DFT results

* Hf3Si3N8 (space group Imm2): HSE06 computed minimum direct band gap 2.434 eV
* ordered AlTe0.5Se0.5 (space group R3m): rSCAN computed minimum direct band gap 1.788 eV
* Ti2SrPbO6 (space group Pmm2), on the lattice of PbSrHf2O6: PBEsol computed minimum direct band gap 1.851 eV
* ordered Sn0.5Si0.5O2 (space group P6_3mc), on the lattice of GeSiO4: LDA+U (remark: doubtful: this method may have relaxed the cell to another structure than the given one) computed minimum direct band gap 3.905 eV
* MgZn2S2Se (space group P3m1), at 2 GPa: r2SCAN+D4 computed minimum direct band gap 2.536 eV
* ordered Sc0.75Ga0.25N (space group P4/mmm): PBE0 computed minimum direct band gap 1.989 eV
* ZrMg4N4 (space group P-43m): HSEsol computed minimum direct band gap 4.011 eV
* corundum-type Ga2O3, -2% biaxial strain in the (0001) plane: HSE06@PBE computed minimum direct band gap 4.872 eV; vs experimental value: unstrained Ga2O3 (α (corundum), R-3c): smallest direct gap = 5.3 eV
* ordered Ga0.625Al0.375As (space group P3m1), P3m1 order with 25% unlike pairs: HSE06@PBE computed minimum direct band gap 1.269 eV
* ordered Na0.5Li0.5TaO3 (space group R3), -1.5% uniaxial strain along [0001]: LDA computed minimum direct band gap 3.160 eV
* CuNaSe (space group P4/nmm), -1% uniaxial strain along [110]: HSE06 computed minimum direct band gap 1.256 eV
* MoSeS (space group P-6m2): PBE+D3(BJ) computed minimum direct band gap 1.423 eV
* W3MoS2Se6 (space group P3m1): LDA computed minimum direct band gap 1.034 eV
* Cd2MgS2Se (space group P3m1), -0.8% biaxial strain in the (11-20) plane: PBEsol computed minimum direct band gap 1.014 eV
* GaAlInAs3 (space group Cm): r2SCAN+D3(BJ) computed minimum direct band gap 0.733 eV
* AlGaO3 (space group R-3c), on the lattice of InAlO3: PBE computed minimum direct band gap 1.909 eV; vs experimental value: AlGaO3 (alloy, R-3c): band gap = 6.45 eV (film, XPS energy-loss onset)